Simulation summary

Compound	Symmetry	System	experiment	Functional	Calculated band gap [eV]
cubic cesium lead bromide	-	shear strain of +5.4% between the [001] and [110] directions	-	HSE06@PBE	1.89
orthorhombic lanthanum scandate	Pnma	-	band gap = 6.0 eV (onset of optical conductivity)	HSE	5.83